Computed values

Crystal	Space group	System	Theory	Remark	Result	measured
tetragonal La$_3$TiPd$_{12}$	#123	Hf$_{La}$ center (site 1 of 2), 1 out of 6	GAM	-	energy of substitution 0.23 eV	-
tetragonal Mg$_2$TiSn	#123	neutral Ti$_{Mg}$ center, vs. pure elements, 32 atoms/cell	r²SCAN	-	defect formation energy -0.06 eV	-
trigonal BaMgBiH	#156	-	GGA-PBEsol	without LO-TO splitting	highest optical phonon frequency at Γ 975 cm⁻¹	-
ZrSe$_2$I$_2$	-	P$_{Se}$ center (site 1 of 2) in a sheet, 1 out of 12	GGA-PBEsol	-	total spin moment per cell 1 Bohr magnetons; maximum atom-resolved spin moment 0.176 Bohr magnetons	-
trigonal CaCd$_2$P$_2$	#164	-	r²SCAN	-	theoretical widest gap in the density of states around E$_F$ 1.338 eV; theoretical E$_{LUMO}$ − E$_{HOMO}$ 1.338 eV	band gap = 1.58 eV (powder, photoluminescence)
tetragonal Rb$_2$HgGeSe$_4$	#82	(100) facet, 3.9-Å-thick slab	HSE	-	⟨d$_{NN}$⟩ 2.651 angstrom; z$_{max}$ − z$_{min}$ of the slab's atomic positions 3.345 angstrom; separation of the closest pair of atoms 2.289 angstrom	-
NiAs-type cobalt monoantimonide	-	(11-20) facet, 3.8-Å-thick slab	r2SCAN+rVV10	-	density of states within about 0.4 eV of the Fermi energy 0.808 states/eV per atom; DOS spin polarization near E$_F$ -44.05 %; maximum atom-resolved spin moment 0.961 Bohr magnetons	-
tetragonal MgAg$_2$GeTe$_4$	#121	(100) facet, 6.3-Å-thick slab	r²SCAN	-	conduction band minimum below the vacuum level 3.97 eV	-
rhombohedral Ti$_4$NbCN$_4$	#166	-	r²SCAN	-	density of states within about 0.4 eV of the Fermi energy 0.370 states/eV per atom	-
cubic Ca$_6$Sn$_2$O	#225	(111) facet, 16.9-Å-thick slab	PBEsol+D3(BJ)	doubtful: it includes the strain energy of another functional's geometry	surface formation energy 1.17 J m⁻²	-
tetragonal Nb$_5$WMo$_4$	#123	-	GGA-PBEsol	-	E$_f$ -0.11 eV atom⁻¹	-
rhombohedral NaHoS$_2$	#166	-	GGA-PBEsol	not the ground state	net spin moment 1.00 μ_B/atom	-
trigonal dihafnium nitride	#164	(10-10) facet, 11.1-Å-thick slab	TM	-	workfunction 3.62 eV	-
TiCu2Ge	P4/mmm	neutral Ti vacancy, 32-atom cell	HSE	-	density of states within about 0.4 eV of the Fermi energy 0.415 states/eV per atom	-
Ag2V4O11	P-1	Ta substituting for V (site 2 of 2), 1 in 8	HSE	doubtful: the cells may differ in a second way, such as a distortion that only some of them made, so their differences needn't come from the stated change	a-axis lattice constant 16.11 angstrom; unit-cell parameter b 3.489 angstrom; c lattice constant 9.927 angstrom; ΔV/V (per-atom volumes) 6.122 %	-
tetragonal indium monobismuthide	#129	Co$_{In}$ center, 1 out of 16	HSE	-	density of states within about 0.4 eV of the Fermi energy 0.373 states/eV per atom	-
trigonal Ge$_3$Si$_2$C	#156	(11-20) facet, 3.7-Å-thick slab	r2SCAN+rVV10	-	conduction band minimum below the vacuum level 4.36 eV	-
trigonal SnGeSiO$_6$	#149	(11-20) facet, 9.6-Å-thick slab	HSE	-	ionization potential 8.98 eV	-
orthorhombic barium trisulfide	#41	Se$_{S}$ center (5-fold site), 1 out of 24	GGA-PBEsol	-	theoretical widest gap in the density of states around E$_F$ 0.908 eV; theoretical E$_{LUMO}$ − E$_{HOMO}$ 0.908 eV	BaS3 (P-421m): band gap = 2.51 eV (nanostructure, diffuse reflectance)
tetragonal Rb$_4$RhO$_5$	#79	F$_{O}$ center (site 1 of 2), 1 out of 15	r²SCAN	doubtful: the moment doesn't fit the electron count, so bands are partly filled on this k-mesh	total spin moment per cell 8.276 Bohr magnetons; maximum atom-resolved spin moment 1.251 Bohr magnetons	-
triclinic Cs$_4$In$_2$S$_5$	#2	K$_{Cs}$ center (4-fold site), 1 out of 16	GGA-PBEsol	-	theoretical widest gap in the density of states around E$_F$ 2.213 eV; theoretical E$_{LUMO}$ − E$_{HOMO}$ 2.213 eV	-
tetragonal Rh$_4$CuZnGa$_2$	#123	neutral Rh$_{Zn}$ center, supercell size: 32 atoms	HSE	-	density of states within about 0.4 eV of the Fermi energy 0.386 states/eV per atom	-
tetragonal Cs$_2$AgPbBrCl$_5$	#79	-	HSE	-	E$_f$ -1.36 eV atom⁻¹	-
Mg3RhPd2Ga3	P-62m	Sn substituting for Mg, 1 in 9	r²SCAN	-	energy of substitution 0.53 eV	-
tetragonal Ni$_9$In$_2$Sn	#123	-	r²SCAN	-	DOS spin polarization near E$_F$ -45.12 %; maximum atom-resolved spin moment 0.368 Bohr magnetons	-
KAuHgS2	P-1	neutral S vacancy (site 1 of 2), 30-atom cell, from the pure elements	GGA-PBEsol	-	defect formation energy 1.38 eV	-
orthorhombic Al$_3$As$_2$Sb	#31	Zn$_{Al}$ center (next to 4 As), Zn doping level: 2.78%	GGA-PBEsol	-	theoretical widest gap in the density of states around E$_F$ 0.612 eV; theoretical E$_{LUMO}$ − E$_{HOMO}$ 0.000 eV	-
LuSF	R-3m	(11-20) surface, 3.9 Å film	r²SCAN	-	conduction band minimum below the vacuum level 3.34 eV	-
CaHgBr2	R-3m	(11-20) surface, 10.4 Å film	HSE	-	conduction band minimum below the vacuum level 2.13 eV	-
orthorhombic indium orthotantalate	#65	neutral Vac$_{O}$ center (next to 1 In and 2 Ta), vs. pure elements, 24 atoms/cell	r²SCAN	doubtful: it includes the strain energy of another functional's geometry	defect formation energy 4.98 eV	-
tetragonal Ag$_9$Zn$_2$Al	#123	-	optB88-vdW	-	density of states within about 0.4 eV of the Fermi energy 0.288 states/eV per atom	-
D022 TaAl3	I4/mmm	Au substituting for Al (site 1 of 2), 1 in 27	rev-vdW-DF2	-	density of states within about 0.4 eV of the Fermi energy 0.249 states/eV per atom	-